At the DFT-PBE level, the (1 0 0) surface of RuAl₂ (#139) (slab thickness = 9.4 Å) shows a computed band gap of 0.0 eV. Experimentally, bulk RuAl2 (Fddd) has a band gap of 0.3 eV (polycrystal, 95% dense, Arrhenius fit of resistivity above 500 K).
At the DFT (r2SCAN) level, a neutral arsenic antisite on the antimony site (AsSb) (site 2 of 4) in In₃Al₃As₂Sb₄ (#156) (48-atom supercell) shows a mean outward shift of the defect site's first shell of neighbours of -0.124 Å and a largest shift of a host atom of 0.144 Å.
According to HSE06@PBE, a neutral Al-on-As antisite (site 1 of 2) in Al4As2PSb (Pm) (32-atom cell) has a computed widest gap near the Fermi level of 0.644 eV and a computed gap between filled and empty levels of 0.644 eV.
At the DFT-PBE level, the (1 1 0) surface of B1 PbSe (slab thickness = 6.6 Å) shows a surface energy of 0.5 J/m2.
At the revPBE level, SnSi₄Ge₂C₃ (#44) shows a density of states within about 0.4 eV of the Fermi level of 0.072 states/eV per atom.
At the rev-vdW-DF2 level, AlN (#187) shows a shear modulus (Hill average) of 49.61 GPa, a Young's modulus (Hill average) of 128.5 GPa, an elastic constant C11 of 404.6 GPa, an elastic constant C12 of 278.3 GPa, an elastic constant C13 of 32.30 GPa and an elastic constant C33 of 38.63 GPa. Measurements on AlN (P63mc) find a shear modulus of 126 GPa (ceramic, hot-pressed). Measurements on AlN (hexagonal, P63mc) find a Young's modulus of 330 GPa.
At the rVV10 level, a neutral tellurium antisite on the germanium site (TeGe) in GeBiSbTe₄ (#160) (28-atom supercell) shows a computed gap between filled and empty levels of 0.000 eV.
At the DFT (LDA) level, 1T-PtSSe (remark: doubtful) shows a density of states within about 0.2 eV of the Fermi level of 0.181 states/eV per atom.
At the DFT-PBE level, TiNb₂MnP₂ (#31) (remark: doubtful: it includes the strain energy of another functional's geometry) shows an energy of formation of -0.9 eV/atom.
At the MACE-MPA-0 (machine-learned potential) level, the (112̄0) surface of HgSbTe₂ (#187) (slab thickness = 5.2 Å) shows a surface energy of 0.1 J/m2.
At the WC level, a silicon substitutional on phosphorus (SiP) in beta-Li₃PO₄ (site fraction 1/4) (remark: doubtful: it includes the strain energy of another functional's geometry) shows a substitution energy of 1.8 eV.
At the DFT-PBEsol level, a neutral tin antisite on the germanium site (SnGe) in Sn₂GeSi₅ (#38) (32-atom supercell) shows a computed gap between filled and empty levels of 0.000 eV.
At the DFT-PBEsol level, the (1 0 0) surface of InAl₂SbAs₂ (#44) (slab thickness = 4.2 Å) shows an electron affinity of 3.8 eV.
According to revPBE, a sheet of Cr2O2BrCl has an electron affinity of 4.6 eV.
At the rev-vdW-DF2 level, a neutral tungsten antisite on the titanium site (WTi) in WTiSe₂Te₂ (#187) (24-atom supercell) shows a mean outward shift of the defect site's first shell of neighbours of -0.016 Å and a largest shift of a host atom of 0.083 Å.
At the DFT-PBE level, SrCa₂La (#123) shows a bulk modulus of 22 GPa.
According to DFT (r2SCAN), TaW (Cmmm) has a volume of 17 Å³/atom.
At the r2SCAN+D3(BJ)-ATM level, Sc₂TaNbO₈ (#65) shows a computed band gap of 2.7 eV.
According to DFT-PBEsol, CdBiS₂Cl (#62) has a volume of 23 Å³/atom. In experiments on it, the volume is 23.76 Å³/atom (293 K, diffraction).
At the PBE+D3(BJ) level, a phosphorus substitutional on selenium (PSe) in Hf₃S₄Se₂ (#164) (site fraction 1/8) (remark: doubtful) shows a net spin moment of the cell of 0.330 μB and a largest spin moment on one atom of 0.051 μB.
According to PET-OMAD-S+D3(BJ) (machine-learned potential), a 2D slab of In₂TeSe (#160) (2L) has a cleavage energy of 0.5 J/m2.
According to DFT-PBE, the (0 0 1) surface of γ-TiCu (slab thickness = 17.5 Å) has a work function of 4.2 eV.
At the r2SCAN+D3(BJ) level, a niobium substitutional on tin (NbSn) in SnPtS₂Se₂ (#156) (site fraction 1/4) (remark: doubtful: the moment doesn't fit the electron count, so bands are partly filled on this k-mesh) shows a net spin moment of the cell of 0.555 μB and a largest spin moment on one atom of 0.283 μB.
At the DFT-PBE level, LaY₃Se₄ (#221) shows a density of states within about 0.4 eV of the Fermi level of 0.529 states/eV per atom.